Calculated properties

| Formula | Symmetry | Case | experiment | Functional | Remark | Result |
|---|---|---|---|---|---|---|
| In2Ga3AsSb4 | Imm2 | neutral In vacancy (next to 2 As and 2 Sb), 30-atom cell | - | DFT-r2SCAN | - | mean outward shift of the defect site's first shell of neighbours -0.341 Å; largest shift of a host atom 0.499 Å |
| Ca4Zn3In | I4/mmm, #139 | - | - | PET-OMat-S (machine-learned potential) | - | bulk modulus 32 GPa |
| B2 TiCo | Pm-3m | Pt substituting for Ti, 1 in 16 | - | MVS | - | density of states within about 0.4 eV of the Fermi level 0.663 states/eV per atom; spin polarisation near the Fermi level 41.35 %; net spin moment of the cell 11.51 μB; largest spin moment on one atom 1.395 μB |
| CaTi2In4 | I4/mmm | - | - | DFT-r2SCAN | - | density of states within about 0.4 eV of the Fermi level 0.776 states/eV per atom; shear modulus (Hill average) 43.77 GPa; Young's modulus (Hill average) 109.9 GPa; elastic constant C11 117.8 GPa; elastic constant C12 61.91 GPa; elastic constant C13 48.18 GPa |
| Cd3ZnTe4 | Pm | neutral Cd vacancy (site 3 of 3), 32-atom cell, from the pure elements | - | DFT-PBEsol | doubtful | formation energy 2.35 eV |
| Ti5MnRh4 | P4/mmm, #123 | - | - | HSE03 | - | calculated band gap 0.00 eV |
| PdCuBr6 | C2/m | sheet, 1 layer | - | r2SCAN+rVV10 | - | largest spin moment on one atom 0.501 μB |
| B2 VRu | Pm-3m | Al substituting for V, 1 in 16 | - | DFT-PBEsol | doubtful | density of states within about 0.4 eV of the Fermi level 1.421 states/eV per atom |
| FeCu4S4 | I-42m | - | - | PBEsol+DMFT | - | largest lasting moment of a d shell in the paramagnet 2.809 μB; largest instantaneous moment of a d shell 3.014 μB |
| Hf3Ni2Si4 | C2/m, #12 | - | - | DFT-r2SCAN | - | calculated band gap 0.00 eV |
| clinoenstatite-type MgGeO3 | - | - | MgGeO3 (Pbca): optical gap 5.68 eV (polycrystal, 295 K, diffuse reflectance) | DFT-HSE06 | - | calculated widest gap near the Fermi level 4.589 eV; calculated gap between filled and empty levels 4.589 eV |
| 1T-CrTe2 | - | neutral H interstitial defect, Cr-rich case, periodic cell with 27 atoms | - | rev-vdW-DF2 | - | formation energy 0.74 eV |
| SrMgAg | Pnma | - | - | PET-MAD-S 1.6 (machine-learned potential) | - | formation energy -0.25 eV/atom |
| Ag2Al3 | R-3m, #166 | (0001) slab, film thickness 10.8 Å | - | DFT-HSE06 | - | work function 4.39 eV |
| Pd4Au3Al | I4/mmm | - | - | PET-OMat-S (machine-learned potential) | - | lowest optical phonon at the zone centre (negative if imaginary) 80.56 cm⁻¹ |
| Rh2Pd3 | - | (0001) surface slab, ~11 Å slab cut parallel to {111} of the cubic parent structure, with Co occupying the outermost Rh sites | - | PBEsol+SOC | - | work function 4.89 eV |